compound  space group  case  method  remark  result  measured
SnTe$_{3}$  Pmmn, no. 59  -  rev-vdW-DF2  -  volume 32 Å³ per atom  -
ordered Ga$_{0.5}$Al$_{0.5}$Ni  Fm$\bar{3}$m, no. 225  -  MS2  -  formation energy -0.5 eV per atom  -
Rb$_{2}$MnFeC$_{6}$N$_{6}$  Fm$\bar{3}$m, no. 225  -  SevenNet-0 (machine-learned potential)  -  formation energy -0.2 eV per atom  -
NbWTe4  -  isolated sheet, uniaxial ΔL/L_0 = +2% along the in-plane direction orthogonal to a shortest lattice vector  DFT (PBEsol)  -  density of states within about 0.2 eV of the Fermi level 0.718 states/eV per atom; energy relative to the unstrained cell 3.448 meV/atom; uniaxial stress, positive in tension 1.500 N/m  -
ordered Mg$_{0.5}$Cd$_{0.5}$Zn$_{2}$Rh$_{4}$Si  I4/mmm, no. 139  -  DFT-LDA  doubtful: it includes the strain energy of another functional's geometry  formation energy -0.6 eV per atom  -
Mn$_{2}$NiMoO$_{6}$  R3, no. 146  external pressure of 4 GPa  hybrid DFT (HSE06)  doubtful  theoretical band gap 0.0 eV  -
caesium iodate  R3m, no. 160  (0001) in-plane biaxial strain of -0.8%  HSE06@PBE  -  theoretical band gap 4.1 eV  unstrained CsIO3 (R3m): band gap 4.2 eV (powder)
Na2OsCl6  R-3  -1.5% biaxial strain in the (0001) plane  r2SCAN+rVV10  -  net magnetic moment 0.2 μB per atom  -
Ba2CdO3  Pnma  -  BLYP  doubtful  hole mass (harmonic mean over directions) 1.820 m_e  -
C$_{9}$H$_{8}$BrNTe  P$\bar{1}$, no. 2  -  TASK  -  mean electron effective mass 1.84 electron masses  -
Hf2N2O  C2/m  +1% biaxial strain in the (001) plane  DFT (PBEsol)  -  hole mass (harmonic mean over directions) 0.881 m_e; energy relative to the unstrained cell 2.883 meV/atom; mean in-plane stress, positive in tension 4.114 GPa  -
Sc$_{4}$Co$_{2}$Sn$_{5}$  C2/m, no. 12  at the lattice parameters of Y$_{4}$Co$_{2}$Sn$_{5}$  DFT (r2SCAN)  -  mean distance to the nearest neighbour 2.719 Å; mean distance from the Sc site to its first shell of neighbours 3.390 Å  -